Simulation summary

crystal, space group, case, functional, cell volume per atom [A^3/atom], lab value
Re2O7, C2/m, -, r2SCAN+rVV10, 13.2, Re2O7 (P212121): volume 14.38 Å³/atom (diffraction)
Li7Co2F11, P-1, -, r2SCAN+rVV10, 9.4, -
Lu2HfO5, "Cmcm, #63", -, DFT-r2SCAN, 14.8, -
CsRhPtAs2, "I-4m2, #119", -, DFT-r2SCAN, 25.0, -
AlSCl, "Pmn21, #31", -, r2SCAN+rVV10, 23.5, -
Ba2LaTaO6, "C2/m, #12", -, DFT-r2SCAN, 16.2, -
Nb4TcRu3, "Im-3m, #229", -, DFT-PBE, 16.0, -
γ-titanium monohydride, "P42/mmc, #131", -, DFT-r2SCAN, 9.9, -
LiSn, Pm-3m, -, DFT-r2SCAN, 20.1, LiSn (P2/m): volume 20.53 Å³/atom (diffraction)
La4SbO4I, "Cmmm, #65", -, DFT-PBE, 23.0, -
barium nickel tantalate, "P-3m1, #164", -, r2SCAN+U, 13.6, volume 13.53 Å³/atom (diffraction)
Sr4ZrN4, Cmcm, no spin, DFT-PBE, 20.1, -
CoAlO(AsO4), "C2/c, #15", -, DFT-HSE06, 10.9, -
thallium tantalum selenide, "I-43m, #217", -, HSEsol, 30.1, -
Zn2PtO4, "Imma, #74", -, DFT-PBE, 11.6, -
Pb4InTe5, "I4/mmm, #139", -, r2SCAN+rVV10, 33.4, -